* Na5ScO2F4 (P-3m1, No. 164): HSE06 hybrid DFT calculated least direct gap 6.13 eV
* Li3NiCoO5 (P-1, No. 2): r2SCAN+U calculated band gap 0.7 eV
* CsTaCl6 (F-43m, No. 216): rev-vdW-DF2 calculated least direct gap 2.70 eV
* NaBO2 (I-42d, No. 122): DD-r2SCANH excess of the least direct gap over the band gap by DD-r2SCANH 0.27 eV
* Be2As2O7 (Cmmm, No. 65): HSE06 hybrid DFT calculated band gap 3.4 eV
* CeThO4 (P4/nmm, No. 129): r2SCAN meta-GGA formation energy -3.9 eV/atom
* Li4Ca3F10 (I4/mmm, No. 139): r2SCAN meta-GGA volume 11 Å³/atom
* Mn4WS8 (Cm, No. 8): r2SCAN meta-GGA (remark: the magnetic order is undecided) magnetic moment 0.0 μB/atom
* Li2CO3 (P3121): PBE0 calculated band gap 8.5 eV [measured: Li2CO3 (C2/c): optical gap 7.5 eV (roughly, between 7.1 and 7.6 eV by the onset's assumed shape, at 295 K, by reflection electron energy loss spectroscopy)]
* KCoFeO4 (I-4, No. 82): r2SCAN meta-GGA volume 17 Å³/atom
* LiNb3O2N2 (P63/mmc, No. 194): r2SCAN meta-GGA shear modulus 135 GPa, Young's modulus 337 GPa
* Np3Ru2Bi (P4/mmm): DFT (PBE) density 14.05 g/cm³, energy above competing phases 81 meV/atom, cohesive energy 5.23 eV/atom, states at Fermi level 2.05 per eV per atom
* FeF3 (P6322, No. 182): r2SCAN+U magnetic moment 0.0 μB/atom
* LaZnNTe (P4/nmm): r2SCAN meta-GGA (remark: the magnetic order is undecided) largest atomic moment 0.18 μB, magnetisation 0.02 T, size of the spin polarisation at Fermi level 48 %, lead of parallel spins over the best other order 0.0 meV per magnetic atom
* Mo2SF (P-6m2, No. 187): DFT (PBE) formation energy -0.6 eV/atom
* Lu2Cu2Se3S (P21, No. 4): r2SCAN+D4 magnetic moment 0.0 μB/atom